- ordered Sc$_{0.375}$Ga$_{0.625}$N [No. 119]: PBEsol polycrystalline Poisson's ratio ν (Hill average) 0.336, longitudinal wave velocity of the polycrystalline aggregate 7.052 km s⁻¹, polycrystalline transverse sound velocity 3.503 km s⁻¹, Debye temperature Θ$_D$ from the average sound velocity 505.1 K
- cubic perovskite PbGeO$_3$: PBEsol polycrystalline Poisson's ratio ν (Hill average) 0.240, longitudinal wave velocity of the polycrystalline aggregate 5.865 km s⁻¹, polycrystalline transverse sound velocity 3.429 km s⁻¹, Debye temperature Θ$_D$ from the average sound velocity 504.0 K
- Pd5O8 [F-43m]: MACE-MPA-0 (machine-learned potential) polycrystalline Poisson's ratio ν (Hill average) 0.418, longitudinal wave velocity of the polycrystalline aggregate 4.620 km s⁻¹, polycrystalline transverse sound velocity 1.732 km s⁻¹, Debye temperature Θ$_D$ from the average sound velocity 246.2 K
- HfSb [No. 198]: r2SCAN polycrystalline Poisson's ratio ν (Hill average) 0.277, longitudinal wave velocity of the polycrystalline aggregate 4.204 km s⁻¹, polycrystalline transverse sound velocity 2.334 km s⁻¹, Debye temperature Θ$_D$ from the average sound velocity 275.9 K
- CuMo$_3$ [No. 223]: r2SCAN polycrystalline Poisson's ratio ν (Hill average) 0.320, longitudinal wave velocity of the polycrystalline aggregate 6.249 km s⁻¹, polycrystalline transverse sound velocity 3.215 km s⁻¹, Debye temperature Θ$_D$ from the average sound velocity 438.1 K
- Ni$_3$Co$_3$Cr$_2$ [No. 69]: PBEsol (remark: doubtful) polycrystalline Poisson's ratio ν (Hill average) 0.249, longitudinal wave velocity of the polycrystalline aggregate 6.781 km s⁻¹, polycrystalline transverse sound velocity 3.919 km s⁻¹, Debye temperature Θ$_D$ from the average sound velocity 591.7 K
- Fe$_5$Ge$_3$ [No. 229]: PBEsol polycrystalline Poisson's ratio ν (Hill average) 0.319, longitudinal wave velocity of the polycrystalline aggregate 6.228 km s⁻¹, polycrystalline transverse sound velocity 3.209 km s⁻¹, Debye temperature Θ$_D$ from the average sound velocity 477.6 K
- Zr3Pt [Pm-3n]: PET-OMAD-S (machine-learned potential) polycrystalline Poisson's ratio ν (Hill average) 0.335, longitudinal wave velocity of the polycrystalline aggregate 4.391 km s⁻¹, polycrystalline transverse sound velocity 2.186 km s⁻¹, Debye temperature Θ$_D$ from the average sound velocity 271.6 K
- GaMnZr$_2$Hf$_3$Sb$_2$ [No. 38]: r2SCAN polycrystalline Poisson's ratio ν (Hill average) 0.297, longitudinal wave velocity of the polycrystalline aggregate 4.309 km s⁻¹, polycrystalline transverse sound velocity 2.316 km s⁻¹, Debye temperature Θ$_D$ from the average sound velocity 277.5 K
- Al$_2$Hf$_6$N [No. 225]: PBEsol polycrystalline Poisson's ratio ν (Hill average) 0.333, longitudinal wave velocity of the polycrystalline aggregate 4.240 km s⁻¹, polycrystalline transverse sound velocity 2.123 km s⁻¹, Debye temperature Θ$_D$ from the average sound velocity 269.6 K
- Pb$_3$SnAu$_2$Sr$_3$ [No. 8]: MACE-MPA-0 (machine-learned potential) polycrystalline Poisson's ratio ν (Hill average) 0.323, longitudinal wave velocity of the polycrystalline aggregate 2.404 km s⁻¹, polycrystalline transverse sound velocity 1.229 km s⁻¹, Debye temperature Θ$_D$ from the average sound velocity 129.9 K
- La$_3$CBi [No. 221]: r2SCAN polycrystalline Poisson's ratio ν (Hill average) 0.245, longitudinal wave velocity of the polycrystalline aggregate 3.971 km s⁻¹, polycrystalline transverse sound velocity 2.308 km s⁻¹, Debye temperature Θ$_D$ from the average sound velocity 249.4 K
- LiAgPbMnCl6 [R3]: HISS polycrystalline Poisson's ratio ν (Hill average) 0.342, longitudinal wave velocity of the polycrystalline aggregate 3.379 km s⁻¹, polycrystalline transverse sound velocity 1.654 km s⁻¹, Debye temperature Θ$_D$ from the average sound velocity 188.2 K
- antiperovskite AlTi$_3$C: PBEsol polycrystalline Poisson's ratio ν (Hill average) 0.229, longitudinal wave velocity of the polycrystalline aggregate 8.489 km s⁻¹, polycrystalline transverse sound velocity 5.033 km s⁻¹, Debye temperature Θ$_D$ from the average sound velocity 685.4 K; vs experiment: Poisson's ratio = 0.25 (powder)
- RhCoNb$_6$ [No. 200]: r2SCAN polycrystalline Poisson's ratio ν (Hill average) 0.309, longitudinal wave velocity of the polycrystalline aggregate 6.044 km s⁻¹, polycrystalline transverse sound velocity 3.176 km s⁻¹, Debye temperature Θ$_D$ from the average sound velocity 414.4 K
- Co2Al3Si [Fd-3m]: HISS polycrystalline Poisson's ratio ν (Hill average) 0.232
- Ir$_3$Hf [No. 221]: PBEsol polycrystalline Poisson's ratio ν (Hill average) 0.271, longitudinal wave velocity of the polycrystalline aggregate 5.076 km s⁻¹, polycrystalline transverse sound velocity 2.847 km s⁻¹, Debye temperature Θ$_D$ from the average sound velocity 381.9 K
- SnAlIr$_2$Fe$_{12}$ [No. 10]: PBEsol polycrystalline Poisson's ratio ν (Hill average) 0.331, longitudinal wave velocity of the polycrystalline aggregate 5.443 km s⁻¹, polycrystalline transverse sound velocity 2.739 km s⁻¹, Debye temperature Θ$_D$ from the average sound velocity 397.3 K
- InZr$_3$C [No. 221]: LDA polycrystalline Poisson's ratio ν (Hill average) 0.266
- IrRhZnAl [P-43m]: PBEsol polycrystalline Poisson's ratio ν (Hill average) 0.283, longitudinal wave velocity of the polycrystalline aggregate 5.576 km s⁻¹, polycrystalline transverse sound velocity 3.069 km s⁻¹, Debye temperature Θ$_D$ from the average sound velocity 430.7 K
- CaAsP [No. 6]: r2SCAN polycrystalline Poisson's ratio ν (Hill average) 0.243, longitudinal wave velocity of the polycrystalline aggregate 5.148 km s⁻¹, polycrystalline transverse sound velocity 2.998 km s⁻¹, Debye temperature Θ$_D$ from the average sound velocity 354.5 K
- ordered OsSi$_{0.25}$Ge$_{0.75}$ [No. 146]: PBEsol polycrystalline Poisson's ratio ν (Hill average) 0.340, longitudinal wave velocity of the polycrystalline aggregate 4.636 km s⁻¹, polycrystalline transverse sound velocity 2.284 km s⁻¹, Debye temperature Θ$_D$ from the average sound velocity 314.5 K
- Ni$_3$Fe$_2$Mn$_5$ [No. 65]: r2SCAN (remark: doubtful) polycrystalline Poisson's ratio ν (Hill average) 0.249, longitudinal wave velocity of the polycrystalline aggregate 5.839 km s⁻¹, polycrystalline transverse sound velocity 3.376 km s⁻¹, Debye temperature Θ$_D$ from the average sound velocity 477.9 K
- B2 AlY: vdW-DF-cx polycrystalline Poisson's ratio ν (Hill average) 0.262